Q: What does r²SCAN give for MgZn2HgSe2Te2 (Pm)?
A: The bulk modulus is 49 GPa.

Q: What does PBEsol give for UN2 (Fm-3m)?
A: The bulk modulus is 275 GPa.

Task: estimate the SevenNet-0 (machine-learned potential) result for Ag<sub>4</sub>TiSiTe<sub>6</sub> (Cm, monoclinic).
Answer: bulk modulus 39 GPa

Task: estimate the PET-OMat-S (machine-learned potential) result for Fe6In2Sn3Pb (Imm2) (remark: not the ground state).
Answer: bulk modulus 85 GPa

Task: estimate the SevenNet-0 (machine-learned potential) result for CsCuF3 (P4/mbm).
Answer: bulk modulus 24 GPa

Task: estimate the PBEsol result for IrPdZnSn (I-4m2).
Answer: bulk modulus 186 GPa

Q: What does Stillinger-Weber (force field) give for ordered Cd<sub>0.2</sub>Hg<sub>0.8</sub>Se<sub>0.2</sub>S<sub>0.8</sub> (P1, triclinic)?
A: The bulk modulus is 64 GPa.

Q: What does MACE-MPA-0 (machine-learned potential) give for α-tellurium(IV) oxide (P4<sub>1</sub>2<sub>1</sub>2, tetragonal)?
A: The bulk modulus is 35 GPa.
When it is measured, the bulk modulus is 48.7 GPa (single crystal, resonant ultrasound down to 10 K).

Task: estimate the SevenNet-0 (machine-learned potential) result for TaNi<sub>5</sub> (P2/m, monoclinic).
Answer: bulk modulus 225 GPa

Q: What does r²SCAN+D3(BJ) give for ZrSnSe<sub>4</sub> (P-1, triclinic)?
A: The bulk modulus is 31 GPa.

Q: What does PBEsol give for Zr3Au2In (P4/mmm)?
A: The bulk modulus is 126 GPa.

Q: What does PBEsol give for Sr3In2As4 (C2/m)?
A: The bulk modulus is 24 GPa.

Q: What does MACE-MPA-0 (machine-learned potential) give for Ta<sub>4</sub>Nb<sub>5</sub> (I4/mmm, tetragonal)?
A: The bulk modulus is 175 GPa.

Q: What does rVV10 give for Ti<sub>3</sub>VTe<sub>8</sub> (R-3m, rhombohedral)?
A: The bulk modulus is 30 GPa.

Q: What does MACE-MPA-0 (machine-learned potential) give for TaMo<sub>2</sub>Si<sub>6</sub> (C2/m, monoclinic)?
A: The bulk modulus is 235 GPa.

Task: estimate the PET-OMat-S (machine-learned potential) result for CrNbCN (R3m, rhombohedral).
Answer: bulk modulus 256 GPa